DFT results

tetragonal YThN2 in P4/mmm, tetragonal by r²SCAN -> net magnetization 0.00 μ_B/atom
Ag5Au3S4 in P1 by r²SCAN -> G 7 GPa, modulus of elasticity 19 GPa
cadmium metagermanate ilmenite by HSE -> calculated electronic band gap 3.33 eV
rhombohedral Mg15SnB144N16 in R3m, rhombohedral, gap: HSE06, wavelength: 589, thickness: 500 by r²SCAN -> calculated Kane energy E_P of the lowest direct interband transition 0.00 eV
cubic Ag4Sn3Se8 in P4_132, cubic by r²SCAN+rVV10 -> average volume per atom 23.4 Å³ per atom
rhombohedral CdAlSbTe in R3m, rhombohedral by HISS -> HISS-predicted energy gap 2.05 eV, calculated smallest vertical gap relative to the band gap E_g, both from HISS 0.00 eV
rhombohedral YAg3Te3 in R-3, rhombohedral by TASK -> calculated min. direct gap minus E_g (TASK mGGA) 0.00 eV
tetragonal Pd5InAs(101) in P4/mmm, tetragonal by GGA-PBEsol -> surface formation energy 1.51 J/m²
monoclinic Cu2CdSnSe2S2(100) in C2, monoclinic by r²SCAN -> surface formation energy 0.30 J/m²
6H-BaTcO3 by r²SCAN+rVV10 -> net magnetization 0.00 μ_B/atom
monoclinic La2Y3Pt4(001) in P2_1/c, monoclinic by r²SCAN -> surface formation energy 1.03 J/m²
tetragonal Fe7Co4Ga(113) in P4/mmm, tetragonal by r²SCAN -> work function Φ 4.84 eV
antiperovskite Ca3BiN in Pm-3m, (100) surface by r²SCAN (remark: on (100), with the saddle 0.11 eV below the gas) -> energy barrier for dissociating gaseous H2 on the surface (r²SCAN) 0 eV
tetragonal LaRuGe in P4/nmm, tetragonal, compare: mixture by RPBE -> GGA-RPBE atomic volume 22.97 Å³ per atom, ΔE_f (RPBE) -0.667 eV per atom
PdInSb in F-43m, (110) surface by r²SCAN -> surface formation energy 0.62 J/m²
tetragonal LaPd4As2 in P4_2/mnm, tetragonal by RPBE -> energy of hydrogen adsorption with the revised Perdew–Burke–Ernzerhof (RPBE) functional -0.22 eV
Sn3Se4 in R-3m by HSE -> calculated electronic band gap 0.00 eV
tetragonal Hf5IrAl2 in I4/mcm, tetragonal by r²SCAN (remark: the magnetic order is undecided) -> net magnetization 0.13 μ_B/atom
monoclinic Ti2NbC2 in C2/m, monoclinic by r²SCAN -> particle elongation (Gibbs–Wulff construction) 1.07, flatness of the Wulff construction 1.059, Wulff area fraction of the main facet family 33 %, average surface energy γ_avg of the Wulff particle 2.12 J/m², 5 nm particle formation energy -0.550 eV per atom, sphericity (Wulff construction) 0.83
Ni7O8 in Fm-3m, element: O by r²SCAN+U -> E_f(V_O) at the surface 2.18 eV
monoclinic CsSbS2 in P2_1/c, monoclinic by r²SCAN -> crystallographic density D_x 3.92 g/cm^3, E_hull (compound itself excluded from the hull) -22 meV/atom, cohesive energy of the solid 3.16 eV per atom
LaAgZnAs2 in P3m1 by r²SCAN+rVV10 -> compression modulus 77 GPa
Cr3Si-type trimolybdenum silicide by GGA-PBEsol -> compression modulus 269 GPa
Tl3NbO4 in Imm2 by r²SCAN -> average volume per atom 21.4 Å³ per atom
monoclinic Ag2CdSiTe2S2 in C2, monoclinic by derived from a search for surface states (r²SCAN) (remark: may differ on a face or cut of like energy) -> surface band gap as a percentage of the bulk gap at the semi-local level 100 %
orthorhombic PrMn2O5 in Pbam, orthorhombic by HSE06 (on a learned potential's structures, which DFT didn't relax again where its forces were small, with any size correction from that potential's own relaxations, and in HSE06's lattice) -> HSE06-calculated migration energy E_m of H_i along the easiest route 1.13 eV
Mg2Mn3O7 in P-1, neutral O vacancy, O-rich by r²SCAN -> defect formation enthalpy ΔH_f 3.09 eV
monoclinic Zr3Ga3Al(100) in C2/m, monoclinic by r²SCAN -> work function Φ 3.79 eV
clinopyroxene-type lithium metavanadate by HSE -> calculated minimum vertical gap between the valence and conduction bands 4.77 eV; vs measured: band gap 3.1 eV (powder, 295 K, diffuse reflectance)
orthorhombic MnFeNb4O12 in P2_12_12, orthorhombic by r²SCAN+U -> ΔE_f -2.79 eV per atom
monoclinic BiAuO2 in C2/c, monoclinic by r²SCAN -> crystallographic density D_x 9.51 g/cm^3, E_hull (compound itself excluded from the hull) 97 meV/atom, cohesive energy of the solid 3.62 eV per atom
tetragonal SmCr4Al8 in I4/mmm, tetragonal by r²SCAN+rVV10 (remark: 4f moments left out) -> largest local moment 2.91 Bohr magnetons, volume magnetization μ_0M 0.00 T, magnitude of the spin polarisation of the Fermi-level density of states 0.00 %, energy of the lowest non-ferromagnetic order relative to the ferromagnetic state -415 meV per magnetic atom